DFT results

C5Si4Sn (space group P3m1, #156), neutral Si vacancy (V_Si) (site 3 of 4), 30-atom supercell; DFT (PBEsol) (remark: doubtful: the moment doesn't fit the electron count, so bands are partly filled on this k-mesh); computed maximum bandgap in the neighbourhood of the Fermi energy: 0.637 eV; computed energy gap between occupied and unoccupied states: 0.000 eV
AlSb (space group F-43m), (110) surface, 4.4 Å film; DFT (LDA); CBM depth below vacuum: 3.98 eV; vs measured: electron affinity 3.6 eV ((110) face, photoelectric threshold minus the band gap)
LaAu2 (space group Imma), neutral Au vacancy, 24-atom cell; revPBE; density of states N(E) averaged over approximately EF ± 0.4 eV: 0.738 states/eV per atom
HgMnTe2 (space group P-4m2); HSEsol; largest atomic spin magnetic moment: 4.384 μ_B